DFT results

When Heusler ScCu<sub>2</sub>In is calculated with SevenNet-0 (machine-learned potential), the E<sub>f</sub> is -0.33 eV atom⁻¹.

When MnP-type chromium monoarsenide is calculated with PBE, the volume is 15.9 A^3/atom. Experiment gives it a volume of 15.57 Å³/atom (diffraction).

We ran PBE on Co2GaAl (P4/mmm) (+1.6% biaxial strain in the (100) plane, other dimensions held) and found that its density of states within about 0.2 eV of the Fermi energy is 0.565 states/eV per atom, its mean Fermi velocity ⟨v<sub>F</sub>⟩ is 2.480 10⁵ m/s, its total energy per atom referenced to zero strain is 6.792 meV/atom and its mean in-plane normal stress in the tension-positive convention is 5.826 GPa.

We ran vdW-DF-cx on Be<sub>3</sub>MgS<sub>2</sub>Te<sub>2</sub> (R3m, rhombohedral) and found that its average electron effective mass is 0.41 m_e.

When Cd₃SSeTe (P3m1) is calculated with Stillinger-Weber (force field) (remark: without LO-TO splitting), the highest optical phonon frequency at Γ is 350 cm⁻¹.

When In<sub>2</sub>GaAlS<sub>6</sub> (R3, rhombohedral) is calculated with r²SCAN, the average electron effective mass is 0.14 m_e.

We ran vdW-DF-cx on TiIn (Pm-3m) (on the lattice of HfIn) (remark: doubtful) and found that its mean Fermi velocity ⟨v<sub>F</sub>⟩ is 2.337 10⁵ m/s.

We ran PBE on alpha-cristobalite germanium oxide (+2% biaxial strain in the (001) plane, other dimensions held) and found that its average nearest-neighbor distance ⟨d<sub>NN</sub>⟩ is 1.779 angstrom, its minimum first-shell distance around Ge is 1.779 angstrom and its longest center-to-vertex distance in the Ge coordination polyhedron is 1.785 angstrom.

When NbWS<sub>4</sub> (Cm, monoclinic) is calculated with SCAN, the density of states within about 0.2 eV of the Fermi energy is 0.395 states/eV per atom.

We ran PBEsol on Fe<sub>2</sub>CoNi (P4/mmm, tetragonal) and found that its lattice parameter along the a axis is 2.885 angstrom, its lattice parameter c is 15.83 angstrom, its ρ is 8.671 g/cm^3, its average nearest-neighbor distance ⟨d<sub>NN</sub>⟩ is 2.426 angstrom, its minimum first-shell distance around Ni is 2.413 angstrom and its longest center-to-vertex distance in the Ni coordination polyhedron is 2.885 angstrom.

We ran PBE+D3 on wurtzite InN (P63mc) (+1.5% biaxial strain in the (0001) plane) (remark: without LO-TO splitting) and found that its highest optical phonon frequency at Γ is 538 cm⁻¹. In experiments on InN (F-43m), the highest zone-centre phonon is 457 cm⁻¹ (film, Raman scattering).

We ran PBE+D3(BJ) on BiS<sub>3</sub> (R3m, rhombohedral) and found that its density of states within about 0.2 eV of the Fermi energy is 0.546 states/eV per atom and its mean Fermi velocity ⟨v<sub>F</sub>⟩ is 3.960 10⁵ m/s.

When Cu3In2AlO6 (C2/m) (+4.5% biaxial strain in the (010) plane) is calculated with PBE, the calculated smallest valence-to-conduction band gap at the same k-point is 0.914 eV.

When LaPdInGa (Cmmm) is calculated with vdW-DF (remark: doubtful: it relaxed to a cell whose proportions differ from the given one's by over 8%), the density of states within about 0.2 eV of the Fermi energy is 0.729 states/eV per atom.

When BaHgGeSe4 (Ama2) (+1.8% shear strain between [001] and [010]) is calculated with r²SCAN, the average electron effective mass is 0.47 m_e.

We ran PET-OMAD-S (machine-learned potential) on LiCo<sub>2</sub>GaO<sub>4</sub> (C2/m, monoclinic) and found that its volume is 9.7 A^3/atom.